Simulation summary

Calculations on a neutral missing Se atom (v_Se) (site 1 of 4) in ordered ZnS0.5Se0.5 (space group No. 8) (32-atom host supercell, chemical potentials taken from the elemental phases) with r²SCAN yield an energy of formation of 3.65 eV.

With HSE, we obtain for the ordered PbSe0.8Te0.2(001) surface (space group No. 139) (film 15.4 angstroms in thickness) an ionisation energy of 4.53 eV.

With r²SCAN, we obtain for the LaAsP(010) surface (space group No. 14) (film 13.4 angstroms in thickness) a ⟨d_NN⟩ of 2.559 angstrom, an extent of the slab's atomic coordinates along the surface normal of 11.70 angstrom and a smallest interatomic separation of 2.302 angstrom.

Calculations on Sn substituting for Tl in Li3Tl (space group Fm-3m) (1 in 8) with GGA-PBEsol yield an average DOS within approximately ±0.4 eV of the Fermi level of 0.377 states/eV per atom.

Calculations on a thin (100)-oriented layer of PdAgF4 (film thickness ca. 11 Å, Miller indices {110} in the underlying tetragonal lattice, Br substitution at the outermost F positions) with HSE yield a work function Φ of 5.84 eV.

With r²SCAN+D3(BJ), we obtain for neutral Te on the S site (Te_S) (site 6 of 7) in Mo2V2S7Te (space group No. 156) (cell size N_atoms = 36) a mean outward relaxation of the nearest neighbours around the defect of 0.146 angstrom and a maximum host-atom displacement of 0.170 angstrom.

With optB86b-vdW, we obtain for the (010) surface of Be2ZnSe3 (space group Cc) (16.9 Å film) (remark: doubtful: it includes the strain energy of another functional's geometry) a γ_surf of 0.63 J/m².

With HSE, we obtain for neutral As on the Cu site (As_Cu) in UCu2As2 (space group No. 164) (cell size N_atoms = 30) an average DOS within approximately ±0.4 eV of the Fermi level of 0.106 states/eV per atom, a spin polarisation near the Fermi level of 41.84 %, a M_tot per cell of 12 Bohr magnetons and a largest atomic spin magnetic moment of 1.916 Bohr magnetons.

Calculations on AlIn5Ga2Te2Se6 (space group Pm) with PET-MAD-S 1.6+D3(BJ) (machine-learned potential) yield a volume per atom of 28.8 Å³ per atom.

Calculations on the CaLa2Pt2(101) surface (space group No. 127) (film 14.4 angstroms in thickness) with MACE-MPA-0 (machine-learned potential) yield a γ_surf of 0.84 J/m².

Calculations on the SrAuIn(100) surface (space group No. 62) (film 11.5 angstroms in thickness) with r²SCAN yield an average DOS within approximately ±0.2 eV of the Fermi level of 0.624 states/eV per atom.

Calculations on Bi substituting for S in SnS2 (space group C2/m) (1 in 24) with N12-SX yield a calculated widest DOS gap near the Fermi level E_F of 1.436 eV, a calculated energy separation between the highest filled and lowest empty states of 1.436 eV, a M_tot per cell of 1 Bohr magnetons and a largest atomic spin magnetic moment of 0.444 Bohr magnetons. Experimentally, undoped SnS2 (P-3m1) has a band gap of 2.34 eV (indirect absorption edge at 5-300 K).

Calculations on the BiGaO3(11-20) surface (space group No. 148) (film 10.3 angstroms in thickness) with HSE yield a γ_surf of 0.54 J/m².

Calculations on ZrPtSe2Te2 (space group No. 156) with r²SCAN yield an average DOS within approximately ±0.4 eV of the Fermi level of 0.301 states/eV per atom.

With GGA-PBEsol, we obtain for O substituting for S (O_S) (site 1 of 3) in wurtz-stannite Ag2CdSiS4 (1 out of 16) a calculated widest DOS gap near the Fermi level E_F of 0.806 eV and a calculated energy separation between the highest filled and lowest empty states of 0.806 eV. When undoped Ag2CdSiS4 (Pmn21) is measured, the band gap is 2.56 eV (powder, diffuse reflectance).

Calculations on a neutral interstitial B atom (B_i) in Y5Pd4Ga (space group No. 123) (cell size N_atoms = 40) with r²SCAN yield a maximum host-atom displacement of 0.505 angstrom.